Simulation summary

We ran r2SCAN on the (112̄3) surface plane of Th₃AsN₃ [R3̄, No. 148] and found that its ionization potential (IP) is 4.1 eV.
We ran r2SCAN+rVV10 on the (001) surface plane of Cs₂Pd₃S₄ [Fmmm, No. 69] and found that its ionization potential (IP) is 3.6 eV.
When Y₅SbSe₄ [Immm, No. 71] is calculated with r2SCAN+rVV10, with independent particles, the thin-film extinction coefficient (k) at λ = 365 nm is 1.04 and the n (film, λ = 365 nm) is 2.27.
We ran r2SCAN on ScTaOs₂ [Fm3̄m, No. 225] and found that its computed electronic band gap is 0.0 eV.
When CuGa3P2Se2 [P-4m2] (temperature: 600, bands: hse06, carriers: holes, doping: 19) is calculated with AMSET without the carriers' screening of phonons (r2SCAN's bands fitted to HSE06's, without spin-orbit coupling), the thermoelectric power from AMSET for 10¹⁹ holes/cm³ at 600 K is 446 μV/K, the maximum p-type power factor at 600 K from AMSET is 25.6 μW/(cm K²), the (S²σ)_max for hole doping along the highest-PF axis (AMSET, T = 600 K) is 36.8 μW/(cm K²), the p-type power factor anisotropy at 600 K (AMSET, best-axis peak over worst-axis value at the same doping) is 8.4 and the peak p-type ZT at 600 K with an assumed lattice thermal conductivity is 0.77.
We ran HSE06 with spin-orbit coupling where it matters, averaged at 300 K, over all directions on GaS [R3̄m, No. 166] and found that its HSE06 mean hole effective mass mh* is 0.53 m0.
We ran r2SCAN on WFe [Pm3̄m, No. 221] and found that its volume is 14 A^3/atom.
We ran r2SCAN on Zr2TiN [Immm] and found that its volume is 17 A^3/atom.
When Al₁₀Si₂O₁₉ [Pm, No. 6] is calculated with Boltzmann equation in r2SCAN+rVV10, the off-diagonal share of the lattice thermal conductivity at 300 K from r2SCAN Boltzmann transport is 3.85 %, the κL anisotropy (max/min) at 300 K from the r²SCAN phonon BTE is 4.92, the lowest principal lattice thermal conductivity at 300 K from the phonon Boltzmann equation with r2SCAN force constants is 6.93 W/m-K, the r2SCAN Boltzmann-equation mean phonon linewidth relative to frequency at 300 K is 0.89 % and the average lattice thermal conductivity at 300 K (r2SCAN+rVV10) is 16.3 W/m-K.
When tetragonal rutile SnO₂ is calculated with r2SCAN with independent particles and HSE06's gap, at 589 nm, the birefringence Δn at 589 nm for a photon energy below the direct gap is 0.073 and the refractive index n at 589 nm (below the direct band gap) is 1.97.
When the (111) surface plane of NbVB₃ [Cmcm, No. 63] is calculated with r2SCAN, the work function Φ is 4.5 eV.
We ran r2SCANh on CaCl2-type PtO₂ and found that its computed electronic band gap is 1.6 eV. When PtO2 (P-3m1) is measured, the band gap is 1.8 eV (nanostructure, quoted from Jin et al.).
When BaSrCoN₂ [C2/m, No. 12] is calculated with Boltzmann equation in r2SCAN, the wave-like tunneling fraction of the lattice thermal conductivity at 300 K calculated with r2SCAN is 4.71 % and the mean relative phonon linewidth at 300 K (r2SCAN) is 2.8 %.
We ran r2SCAN+U with independent particles and r2SCAN+U's gap, at long wavelengths on Ga₄V₂O₉ [C2/m, No. 12] (gap: own, wavelength: 589, thickness: 30) and found that its long-wavelength refractive index (IPA) is 2.05 and its zero-frequency birefringence at the independent-particle level is 0.068.
When Zn3BeTe4 [P-43m] is calculated with HSE06, the hole Fermi surface complexity factor (HSE06) is 2.0, the mh* in the lightest direction (HSE06) is 0.48 m0, the HSE06 hole effective mass along the heaviest direction is 0.48 m0, the smallest HSE06 direct gap between the top two valence bands near the band edge is 0.00 eV, the assured p-type complexity factor at the HSE06 level is 2.0 and the assured DOS mass md* for holes from HSE06 is 0.77 m0.
When Cu₂ZnO₄ [I4₁/amd, No. 141] (temperature: 300) is calculated with r2SCAN, the c-axis κ_lat at 300 K from first-principles Boltzmann transport (r²SCAN) is 7.01 W/m-K.